Simulation summary

According to PET-OMAD-S (machine-learned potential), MgZn2S3 (space group No. 119) has a mean phonon thermal conductivity κ_ph at a temperature of 300 K of 15.96 W m⁻¹ K⁻¹, a κ_L (⊥ c, 300 K) of 17.73 W m⁻¹ K⁻¹ and an orientation-averaged phonon thermal conductivity at room temperature for isotopically pure material of 16.58 W m⁻¹ K⁻¹.

According to PET-MAD-S 1.6+D3(BJ) (machine-learned potential), CdZnS2 (space group No. 115) has a mean phonon thermal conductivity κ_ph at a temperature of 300 K of 13.35 W m⁻¹ K⁻¹, a κ_L (⊥ c, 300 K) of 14.30 W m⁻¹ K⁻¹, a κ_ph ∥ c at room temperature of 11.44 W m⁻¹ K⁻¹ and an orientation-averaged phonon thermal conductivity at room temperature for isotopically pure material of 14.26 W m⁻¹ K⁻¹.

At the PET-OMAD-S (machine-learned potential) level, marcasite-type FeP2 shows a mean phonon thermal conductivity κ_ph at a temperature of 300 K of 67.88 W m⁻¹ K⁻¹ and an orientation-averaged phonon thermal conductivity at room temperature for isotopically pure material of 69.44 W m⁻¹ K⁻¹.

According to PET-OMAD-S (machine-learned potential), AlBP2 (space group No. 115) (under 5 GPa) has a mean phonon thermal conductivity κ_ph at a temperature of 300 K of 99.83 W m⁻¹ K⁻¹, a κ_L (⊥ c, 300 K) of 108.5 W m⁻¹ K⁻¹, a κ_ph ∥ c at room temperature of 82.46 W m⁻¹ K⁻¹ and an orientation-averaged phonon thermal conductivity at room temperature for isotopically pure material of 101.2 W m⁻¹ K⁻¹.

At the PET-OMAD-S (machine-learned potential) level, antifluorite Li2S (under 6 GPa) shows a mean phonon thermal conductivity κ_ph at a temperature of 300 K of 25.93 W m⁻¹ K⁻¹ and an orientation-averaged phonon thermal conductivity at room temperature for isotopically pure material of 27.39 W m⁻¹ K⁻¹.

According to PET-OMAD-S+D3(BJ) (machine-learned potential), zincblende BeTe (under 1 GPa) has a mean phonon thermal conductivity κ_ph at a temperature of 300 K of 103.3 W m⁻¹ K⁻¹ and an orientation-averaged phonon thermal conductivity at room temperature for isotopically pure material of 177.2 W m⁻¹ K⁻¹.

In experiments on C (Fd-3m) at ambient pressure, the thermal conductivity is 2200 W/(m K) (300 K). According to GGA-PBEsol, diamond (C) (under 8 GPa) has a mean phonon thermal conductivity κ_ph at a temperature of 300 K of 2536 W m⁻¹ K⁻¹ and an orientation-averaged phonon thermal conductivity at room temperature for isotopically pure material of 3464 W m⁻¹ K⁻¹.

In the lab, SiO2 (P42/mnm) shows a thermal conductivity of 80 W/(m K) (single crystal, 295 K, time-domain thermoreflectance). At the PET-OMAD-S (machine-learned potential) level, stishovite (SiO2) shows a mean phonon thermal conductivity κ_ph at a temperature of 300 K of 80.97 W m⁻¹ K⁻¹, a κ_L (⊥ c, 300 K) of 64.65 W m⁻¹ K⁻¹, a κ_ph ∥ c at room temperature of 113.6 W m⁻¹ K⁻¹ and an orientation-averaged phonon thermal conductivity at room temperature for isotopically pure material of 82.76 W m⁻¹ K⁻¹.

At the PET-OMAD-S (machine-learned potential) level, antifluorite Na2O shows a mean phonon thermal conductivity κ_ph at a temperature of 300 K of 6.631 W m⁻¹ K⁻¹ and an orientation-averaged phonon thermal conductivity at room temperature for isotopically pure material of 6.632 W m⁻¹ K⁻¹.

At the PET-MAD-S 1.6 (machine-learned potential) level, GaBAs2 (space group No. 115) shows a mean phonon thermal conductivity κ_ph at a temperature of 300 K of 63.64 W m⁻¹ K⁻¹, a κ_L (⊥ c, 300 K) of 69.21 W m⁻¹ K⁻¹, a κ_ph ∥ c at room temperature of 52.49 W m⁻¹ K⁻¹ and an orientation-averaged phonon thermal conductivity at room temperature for isotopically pure material of 67.08 W m⁻¹ K⁻¹.

When MgO (Fm-3m) is measured, the thermal conductivity is 52 W/(m K) (300 K, handbook value). At the GGA-PBEsol level, MgO (space group No. 225) shows a mean phonon thermal conductivity κ_ph at a temperature of 300 K of 54.16 W m⁻¹ K⁻¹ and an orientation-averaged phonon thermal conductivity at room temperature for isotopically pure material of 61.67 W m⁻¹ K⁻¹.

According to PET-OMat-S (machine-learned potential), LiBGeO4 (space group No. 82) (biaxially strained by -0.8% in the (001) plane) has a mean phonon thermal conductivity κ_ph at a temperature of 300 K of 18.71 W m⁻¹ K⁻¹, a κ_L (⊥ c, 300 K) of 18.06 W m⁻¹ K⁻¹, a κ_ph ∥ c at room temperature of 20.03 W m⁻¹ K⁻¹ and an orientation-averaged phonon thermal conductivity at room temperature for isotopically pure material of 19.49 W m⁻¹ K⁻¹.

According to PET-OMat-S (machine-learned potential), NaCl-type SrTe (biaxially strained by -0.8% in the (001) plane) has a mean phonon thermal conductivity κ_ph at a temperature of 300 K of 8.397 W m⁻¹ K⁻¹, a κ_L (⊥ c, 300 K) of 8.778 W m⁻¹ K⁻¹, a κ_ph ∥ c at room temperature of 7.634 W m⁻¹ K⁻¹ and an orientation-averaged phonon thermal conductivity at room temperature for isotopically pure material of 8.654 W m⁻¹ K⁻¹.

At the PET-OMAD-S+D3(BJ) (machine-learned potential) level, CaZn2As2 (space group No. 164) (under 6 GPa) shows a mean phonon thermal conductivity κ_ph at a temperature of 300 K of 7.277 W m⁻¹ K⁻¹, a κ_L (⊥ c, 300 K) of 8.011 W m⁻¹ K⁻¹, a κ_ph ∥ c at room temperature of 5.808 W m⁻¹ K⁻¹ and an orientation-averaged phonon thermal conductivity at room temperature for isotopically pure material of 7.379 W m⁻¹ K⁻¹.

According to PET-MAD-S 1.6 (machine-learned potential), LiNbO2 (space group No. 194) (biaxially strained by -1.5% in the (0001) plane) has a mean phonon thermal conductivity κ_ph at a temperature of 300 K of 18.01 W m⁻¹ K⁻¹, a κ_L (⊥ c, 300 K) of 24.43 W m⁻¹ K⁻¹, a κ_ph ∥ c at room temperature of 5.148 W m⁻¹ K⁻¹ and an orientation-averaged phonon thermal conductivity at room temperature for isotopically pure material of 18.19 W m⁻¹ K⁻¹.

Experiment gives MgF2 (P42/mnm) at ambient pressure a thermal conductivity of 0.151 W/(cm K) (293 K), a thermal conductivity of 21 W/(m K) (single crystal, in the basal plane) and a thermal conductivity of 30 W/(m K) (single crystal, along c). At the PET-OMat-S (machine-learned potential) level, tetragonal MgF2 (under 4 GPa) shows a mean phonon thermal conductivity κ_ph at a temperature of 300 K of 20.39 W m⁻¹ K⁻¹, a κ_L (⊥ c, 300 K) of 17.05 W m⁻¹ K⁻¹, a κ_ph ∥ c at room temperature of 27.06 W m⁻¹ K⁻¹ and an orientation-averaged phonon thermal conductivity at room temperature for isotopically pure material of 20.67 W m⁻¹ K⁻¹.